Task: estimate the DFT (r2SCAN) result for a 2D sheet of tantalum platinum sulfide TaPtS4.
Answer: lowest optical phonon frequency at Γ (imaginary shown as negative) -87.92 cm^-1

Task: estimate the PBE+D3(BJ)-ATM result for As2O3 (space group P-3m1).
Answer: V/N 12 Å^3/atom
In the lab, As2O3 (P21/c) shows a volume of 16.34 Å³/atom (298 K, diffraction).

Q: What does DFT (PBE) give for Ta3NbWMo3 intermetallic (space group Cmm2) ((001) biaxial strain, ε = -0.5%)?
A: The V/N is 17 Å^3/atom.

Q: What does DFT (PBE) give for BaInAs (space group I41md) (remark: doubtful: it includes the strain energy of another functional's geometry)?
A: The E_form is -0.7 eV atom⁻¹.

Task: estimate the GW (G₀W₀@PBE) result for ordered Mg0.5Zn0.5O (space group R3m).
Answer: computed bandgap 3.4 eV
When Mg0.5Zn0.5O (alloy, P63mc) is measured, the band gap is 4.5 eV (film).

Task: estimate the PW91 result for CaCu5-type LaCo5 (space group P6/mmm).
Answer: V/N 15 Å^3/atom
Experiment gives LaCo5 (P6/mmm) a volume of 14.96 Å³/atom (diffraction).

Task: estimate the DFT (LDA) result for PtFeNi6 intermetallic (space group Cmmm).
Answer: density of states within about 0.4 eV of the Fermi energy 1.288 states/eV per atom, spin polarisation near the Fermi level -41.55 % and highest spin magnetic moment among all atomic sites 2.710 μ_B

Task: estimate the DFT (PBEsol) result for a 2D sheet of BiSb3Se3Te3 (under an in-plane biaxial strain of -1.2%).
Answer: hole effective mass (harmonic mean over directions) 0.225 m_0, strain energy Es 2.568 meV/atom and mean normal membrane stress (tension positive) -1.040 N/m

Task: estimate the DFT (r2SCAN) result for CdZnSSe (space group P3m1) (-2.4% uniaxial strain along [0001], other dimensions held).
Answer: strain energy Es 5.680 meV/atom and σ (uniaxial, tension positive) -3.004 GPa

Task: estimate the DFT (PBE) result for Fe2RuPd2Ni3 intermetallic (space group Pmm2).
Answer: cell length a 3.728 Å, b-axis lattice constant 3.806 Å, unit-cell edge length c 7.204 Å, volumetric mass density 9.775 g/cc, mean distance to the closest neighbouring atom 2.534 Å and d_min(Ni–first shell) 2.477 Å

Task: estimate the DFT (PBE) result for thiospinel CuIr2S4 (space group Fd-3m).
Answer: cell length a 9.929 Å, volumetric mass density 7.820 g/cc and mean distance to the closest neighbouring atom 2.348 Å
As measured, CuIr2S4 (Fd-3m) has a = 9.847 Å (295 K, diffraction) and a density of 7.84 g/cm³ (cuproiridisite).

Q: What does DFT (PBEsol) give for β′-NbRu (+2.4% uniaxial deformation along [110], cell otherwise fixed)?
A: The mean distance to the closest neighbouring atom is 2.724 Å, the d_min(Ru–first shell) is 2.724 Å and the maximum distance from Ru to its first-shell neighbors is 3.367 Å.

Task: estimate the DFT (PBE) result for the lanthanum indium antimonide LaInSb (space group I4_1md) (at 0.5 GPa).
Answer: computed bandgap 0.0 eV

Task: estimate the optB88-vdW result for ordered Sn0.25Si0.75 (space group P-4m2) (+5.4% [100]/[001] shear strain).
Answer: strain energy Es 12.64 meV/atom and τ 3.119 GPa

Task: estimate the DFT (LDA) result for ordered ZnS0.5Se0.5 (space group P3m1) (+1.6% biaxial strain parallel to (0001), zero out-of-plane strain).
Answer: me* 0.12 m_0

Task: estimate the hybrid DFT (HSE06) result for TiSiO4 (space group P-3m1).
Answer: computed bandgap 4.9 eV